| Formula | Symmetry | Case | experiment | Theory | Remark | Result |
|---|---|---|---|---|---|---|
| GeSiO4 | P21/c | (010) surface, 8.7 Å film | - | GGA-PBE | - | electron affinity 5.56 eV |
| Se6SnTiZr | - | I_Se (next to 2 Sn and 1 Ti) in a sheet, x_I = 16.7% | - | GGA-PBEsol | doubtful | work function 5.31 eV |
| Al6As5P | Pm | - | - | PET-MAD-S 1.6 (machine-learned potential) | - | Hill-averaged shear modulus G_H 40.94 GPa; Young's modulus (Voigt–Reuss–Hill average) 102.7 GPa; largest normal-mode wavenumber at the simulation cell's Brillouin-zone center 414.2 cm^-1; Poisson's ratio (Hill) 0.254; Vickers hardness (empirical model) 6.183 GPa; polycrystalline P-wave velocity 5.967 km s⁻¹ |
| HfZrCN | P3m1 | Mo substituting for Hf, 1 in 9 | - | revTPSS | doubtful: it includes the strain energy of another functional's geometry | ΔE_sub 2.18 eV |
| AlGaN8Sc4Y2 | P1 | - | - | LDA | doubtful: it includes the strain energy of another functional's geometry | formation enthalpy -2.07 eV atom⁻¹ |
| MoP2 (0 1 0) surface | Cmc21 | d_slab = 22.5 Å | - | GGA-PBE | - | work function 4.80 eV |
| trirutile F6Li2Ti | - | Bi_Ti, site fraction 1/4 | - | r2SCAN+rVV10 | - | cell spin magnetic moment 1 μ_B; maximum atom-resolved spin moment 0.140 μ_B |
| Pd | - | Ag_Pd, x_Ag = 6.25% | - | GGA-PBEsol | doubtful | mean density of states in a window of roughly ±0.4 eV centred on E_F 1.498 states/eV per atom |
| AlAsGa2P2 | Imm2 | - | - | GFN1-xTB (tight binding) | - | mean atomic volume 22.3 Å3/atom |
| GeN8Si4Zr | P1 | - | - | GFN1-xTB (tight binding) | - | harmonic mean of the directional hole effective masses 2.311 m_0; Hill-averaged shear modulus G_H 43.01 GPa; Young's modulus (Voigt–Reuss–Hill average) 118.4 GPa; largest normal-mode wavenumber at the simulation cell's Brillouin-zone center 888.5 cm^-1; ΔE_mix vs. Cc GeSi2N4 and Cc ZrSi2N4 -201.3 meV atom⁻¹ |
| Ga2LaNi (1 0 0) surface | Cmmm | d_slab = 6.4 Å | - | r²SCAN | - | mean density of states in a window of roughly ±0.2 eV centred on E_F 0.809 states/eV per atom |
| AsBiF10 | P4/m | - | - | LDA | - | CBM effective mass 1.13 m_0 |
| Cd4Te2SeS | P-42m | - | - | SevenNet-l3i5 (machine-learned potential) | - | Hill-averaged shear modulus G_H 12.76 GPa; Young's modulus (Voigt–Reuss–Hill average) 34.57 GPa; largest normal-mode wavenumber at the simulation cell's Brillouin-zone center 227.9 cm^-1; ΔE_mix vs. P-43m Cd4Se3S and P-43m Cd4Te3S 7.176 meV atom⁻¹; Poisson's ratio (Hill) 0.354; polycrystalline P-wave velocity 3.269 km s⁻¹ |
| PtSeSn | P213 | - | - | GGA-PBEsol | doubtful: it includes the strain energy of another functional's geometry | formation enthalpy -0.59 eV atom⁻¹ |
| Cu2GaInO4 | P-3m1 | Si_Ga, site fraction 1/4 | - | GGA-PBE | - | unit-cell parameter a 3.180 Å; lattice parameter c 11.70 Å; mean dopant-site bond length (CN = 6) 1.885 Å; change in average atomic volume -0.375 % |
| S4TaZr | P2/m | - | - | LDA | - | mean density of states in a window of roughly ±0.4 eV centred on E_F 0.352 states/eV per atom |
| TiNb2N3 | P21/m | Bi substituting for Ti, 1 in 4 | - | MACE-MPA-0 (machine-learned potential) | - | ΔE_sub 7.63 eV |
| CoAl6 | C2/m | - | - | MACE-MPA-0 (machine-learned potential) | - | wavenumber of the lowest-lying optical phonon at the Brillouin zone centre (negative if imaginary) 15.71 cm^-1 |
| HfN2Ti (10-10) surface | P-3m1 | d_slab = 7.9 Å | - | GGA-PBEsol | - | calculated electronic band gap 0.00 eV |
| GeSi7 | R3m | Co_Si (site 7 of 7), site fraction 1/28 | - | TPSS | doubtful: it includes the strain energy of another functional's geometry | ΔE_sub 1.78 eV |
| CaF4Pb (0 1 0) surface | P21/m | d_slab = 3.8 Å | - | GGA-PBEsol | - | VBM depth below vacuum 7.09 eV |
| In3N7Sc4 | Cm | neutral V_Sc (site 3 of 4), 42-atom supercell | - | GGA-PBEsol | - | average nearest-neighbor outward relaxation at the defect site 0.158 Å; largest host-atom relaxation distance 0.173 Å |
| TaN | - | (11-20) film, about 7 Å thick, with V for the outermost Ta | - | LDA | doubtful | mean density of states in a window of roughly ±0.2 eV centred on E_F 0.761 states/eV per atom; maximum atom-resolved spin moment 0.006 μ_B; spin polarization P close to the Fermi level 7.50 % |
| Ag3Ni2 (1 0 0) surface | C2/m | d_slab = 7.6 Å | - | revPBE | - | magnetization M 0.06 μB/atom |
| BiSb3Se2Te4 | Cm | freestanding sheet, 1-layer-thick film | - | HSE | - | calculated electronic band gap 1.07 eV |
| Ge2SeSnTe2 (0 1 0) surface | Cm | d_slab = 8.5 Å | - | GGA-PBE | - | electron affinity 3.97 eV |
| Ca2O6RuZr | I4/m | - | - | SevenNet-0 (machine-learned potential) | - | largest normal-mode wavenumber at the simulation cell's Brillouin-zone center 759.5 cm^-1 |
| GeN2OSi | P21 | - | - | GGA-PBEsol | - | mean atomic volume 12.9 Å3/atom |
| AlPt (1 1 0) surface | P4/mmm | d_slab = 13.5 Å | - | MACE-MPA-0 (machine-learned potential) | - | specific surface energy 0.82 J/m^2 |
| CsLuS2 (11-20) surface | P63/mmc | d_slab = 5.9 Å | - | PBEsol+D3 | doubtful: it includes the strain energy of another functional's geometry | specific surface energy 0.88 J/m^2 |
| BaSn3 | P63/mmc | (0001) surface, 5.4 Å film | bulk BaSn3 (P63/mmc): band gap 0 eV (metallic, no gap) | GGA-PBEsol | - | calculated electronic band gap 0.00 eV |
| E-phase NiSiTi | - | - | volume 13.19 Å³/atom (diffraction) | GGA-PBEsol | - | mean atomic volume 12.8 Å3/atom |